Crystal & Symmetry & System & Method & Remark & Volume [Å³ per atom] & experiment \\
\hline
PdTa2Te5Se & Cm & - & rVV10 & - & 27.8 & - \\
SmAg2Ge2 & No. 139 & - & MACE-MPA-0 (machine-learned potential) & - & 20.4 & - \\
Ni7Ge & P-6m2 & +3.6% biaxial strain in the (0001) plane & DFT-HSE06 & doubtful: the cell isn't fully relaxed & 12.2 & - \\
alpha-cesium perrhenate & - & at 8 gigapascals & PET-OMat-S (machine-learned potential) & - & 17.9 & - \\
Pb2LiCuS2F2 & No. 115 & biaxial ε∥ = -2.4%, (001) plane & CHGNet 0.3.0+D3(BJ) (machine-learned potential) & - & 16.5 & - \\
NbWAu8 & No. 83 & - & MACE-MPA-0 (machine-learned potential) & - & 17.5 & - \\
dicalcium ruthenate (Ca2RuO4) & No. 64 & - & DFT-PBEsol & doubtful & 12.2 & Ca2RuO4 (Pbca): volume = 12.69 Å³/atom (diffraction) \\
GaAl2S3 & C2/m & - & SevenNet-0+D3(BJ) (machine-learned potential) & - & 20.6 & - \\
CuP2WSe6 & No. 5 & - & r2SCAN+rVV10 & doubtful: a missing or small moment may come from starting with too little spin, or none & 22.1 & - \\
hemusite (Cu6SnMoS8) & - & at 8 gigapascals & DFT-r2SCAN & - & 17.8 & - \\
boron triiodide (BI3) & No. 176 & at 8 gigapascals & HSE06+D3 & - & 27.1 & BI3 (P63/m) at ambient pressure: volume = 38.96 Å³/atom (diffraction) \\
V2Mo2O7 & No. 12 & - & DFT-r2SCAN & - & 12.3 & - \\
FePt3Co12 & No. 123 & - & DFT-PBEsol & - & 11.4 & - \\
InGa2BP4 & Pm & - & GFN1-xTB (tight binding) & - & 20.6 & - \\
Hf2Zr2SSe7 & P3m1 & +3% biaxial strain in the (0001) plane & r2SCAN+rVV10 & - & 26.2 & - \\
CScMo & P3m1 & - & DFT-r2SCAN & - & 14.7 & - \\